Calculated properties

## monoclinic aluminum tantalate (AlTaO4) (C2/m), (001) in-plane biaxial strain of -2%
PBEsol results
cell parameter a: 11.92 Å
cell length b: 3.710 Å
c lattice constant: 6.529 Å
crystal density: 6.559 g cm⁻³
average nearest-neighbor distance: 1.845 Å
shortest Ta–neighbor distance in the first coordination shell: 1.814 Å
measured: AlTaO4 (C2/m): a = 12.135, b = 3.776, c = 6.449 Å (database entry for the structure in Z. Anorg. Allg. Chem. 596, on the paper's own axes); unstrained AlTaO4 (alumotantite, Pbcn): density = 7.47 g/cm³

## Cs2ZnF4 (I4/mmm), at 2 GPa
PBEsol results
cell parameter a: 4.196 Å
c lattice constant: 14.10 Å
crystal density: 5.446 g cm⁻³
average nearest-neighbor distance: 2.297 Å
average nearest-neighbor distance at the 6-coordinate Zn site: 2.061 Å

## BaSrDyNbO6 (F-43m)
PBE results
cell parameter a: 8.476 Å
crystal density: 6.288 g cm⁻³
average nearest-neighbor distance: 2.224 Å

## LaLuO3 (P3m1), +2% biaxial strain in the (0001) plane
PBEsol results
cell parameter a: 3.821 Å
c lattice constant: 17.19 Å
crystal density: 8.294 g cm⁻³
average nearest-neighbor distance: 2.306 Å
shortest Lu–neighbor distance in the first coordination shell: 2.131 Å
maximum first-shell Lu–neighbour separation r_max: 2.266 Å

## WPO5 (Pnma)
PBEsol results
cell parameter a: 11.23 Å
cell length b: 5.323 Å
c lattice constant: 6.642 Å
crystal density: 4.933 g cm⁻³
average nearest-neighbor distance: 1.624 Å
shortest W–neighbor distance in the first coordination shell: 1.859 Å
measured: a = 11.188, b = 5.228, c = 6.558 Å (single crystal, single-crystal X-ray diffraction at room temperature, on the paper's own axes)

## CsCoMo2O8 (P-1)
PBE+U results
cell parameter a: 5.588 Å
cell length b: 5.627 Å
c lattice constant: 8.477 Å

## wurtzite cadmium telluride (P63mc), P = 1 GPa
PBEsol results
cell parameter a: 4.556 Å
c lattice constant: 7.476 Å
crystal density: 5.932 g cm⁻³
average nearest-neighbor distance: 2.794 Å
shortest Cd–neighbor distance in the first coordination shell: 2.794 Å
maximum first-shell Cd–neighbour separation r_max: 2.797 Å
measured: CdTe (wurtzite, P63mc) at ambient pressure: a = 4.57, c = 7.47 Å (298 K), density = 5.9 g/cm³ (300 K)

## tetragonal InH2F (P4/mmm), (001) in-plane biaxial strain of -1%
PBEsol results
cell parameter a: 3.728 Å
c lattice constant: 4.306 Å
crystal density: 3.769 g cm⁻³
average nearest-neighbor distance: 1.936 Å
shortest In–neighbor distance in the first coordination shell: 1.864 Å
maximum first-shell In–neighbour separation r_max: 1.864 Å

## Sn2ZrSiGe4 (Pm)
r2SCAN results
cell parameter a: 7.078 Å
cell length b: 4.196 Å
c lattice constant: 7.330 Å
crystal density: 4.938 g cm⁻³
average nearest-neighbor distance: 2.547 Å

## rhombohedral Hg4SeTe3 (R3m), -0.5% [0001] uniaxial strain
PBE results
cell parameter a: 4.654 Å
c lattice constant: 45.23 Å
crystal density: 7.422 g cm⁻³
average nearest-neighbor distance: 2.816 Å
shortest Te–neighbor distance in the first coordination shell: 2.864 Å
maximum first-shell Te–neighbour separation r_max: 2.888 Å

## tetragonal CaLaInO4 (I4mm)
PBE results
cell parameter a: 4.157 Å
c lattice constant: 12.32 Å
crystal density: 5.581 g cm⁻³
average nearest-neighbor distance: 2.133 Å

## In2GaAlSb4 (Pm)
PBEsol results
cell parameter a: 6.307 Å
cell length b: 4.476 Å
c lattice constant: 8.963 Å
crystal density: 5.337 g cm⁻³
average nearest-neighbor distance: 2.693 Å
angle between the a and c axes of the conventional cell: 90.05 °